According to r2SCAN meta-GGA, TaPt3 (space group Pm-3m) has a volume of 15.7 Å³/atom. In the lab, TaPt3 (Pmmn) shows a volume of 15.39 Å³/atom (diffraction).
According to DFT (PBEsol), anatase TiO₂ has a transverse speed of sound in a polycrystal of 3.850 km/s and an elastic Debye temperature of 575.0 K. Experimentally, TiO2 (phase not stated) has a transverse speed of sound of 5.13 km/s (298 K). Experimentally, TiO2 (rutile, P42/mnm) has a Debye temperature of 752 K (350 to 700 K, calorimetric, average from high-temperature heat capacity, heat capacity Debye fit).
At the PET-OMAD-S+D3(BJ) (machine-learned potential) level, orthorhombic Sr₂TiHfO₆ (space group Amm2, No. 38) (-2% biaxial strain in the (001) plane) shows a volume of 12.4 Å³/atom.
At the PET-OMat-S (machine-learned potential) level, rhombohedral MnV₂RuO₆ (space group R3, No. 146) (remark: without LO-TO splitting) shows a top optical phonon of 562 cm-1.
According to DFT (PBEsol), W3MoO12 (space group P4/mmm) has a volume of 13.8 Å³/atom.
According to PBE+D3(BJ), monoclinic Sn₂Pt₂S₇Se (space group Cm, No. 8) (+1.5% uniaxial strain along [100]) has a hole mass (harmonic mean over directions) of 0.623 m_e, an energy relative to the unstrained cell of 0.269 meV/atom and a uniaxial stress, positive in tension of 0.327 GPa.
At the DFT (PBEsol) level, InGaSbAs (space group R3m) shows a volume of 28.6 Å³/atom.
According to DFT (PBE), cubic BaSnO3 (space group Pm-3m) has a mean electron mass of 0.13 m_e. In experiments on BaSnO3 (cubic perovskite, Pm-3m), the electron mass is 0.19 m_e (film, 1.6e+19 carriers per cm³, n-type, at or below this carrier density).
At the SCAN level, orthorhombic ZrSnSe₄ (space group Cmmm, No. 65) shows a calculated band gap of 0.00 eV.
At the DFT (PBEsol) level, ZnPbSSe (space group R3m) shows a volume of 21.9 Å³/atom.
At the DFT (PBE) level, Mg6CdZnO8 (space group C2/m) (+1.5% uniaxial strain along [100]) shows a volume of 10.3 Å³/atom.
At the MACE-MPA-0 (machine-learned potential) level, a 2D slab of TaWS₄ (+0.75% uniaxial strain in its plane, at right angles to a shortest lattice vector) (remark: without LO-TO splitting) shows a top optical phonon of 384 cm-1.
At the AM05 level, HfZrSnSiO8 (space group Pmmm) shows a hole mass (harmonic mean over directions) of 2.288 m_e.
At the DFT (PBEsol) level, monoclinic Zn₂GeSiN₄ (space group Pc, No. 7) (+1% uniaxial strain along [001]) shows a volume of 10.8 Å³/atom.
At the PBE+D3(BJ) level, hexagonal NbMo₂HfS₈ (space group P-6m2, No. 187) shows a density of 5.364 g/cm³, a mean distance to the nearest neighbour of 2.452 Å, a lattice constant a of 3.275 Å, a lattice constant c of 24.00 Å and a mean distance from the Hf site to its 6 nearest neighbours of 2.495 Å.
According to PBE0@PBE, rhombohedral ordered Ga₀.₅Al₁.₅O₃ (space group R32, No. 155) has a calculated band gap of 7.39 eV. In experiments on Ga0.5Al1.5O3 (alloy, R-3c), the band gap is 7.88 eV (film, XPS energy-loss onset).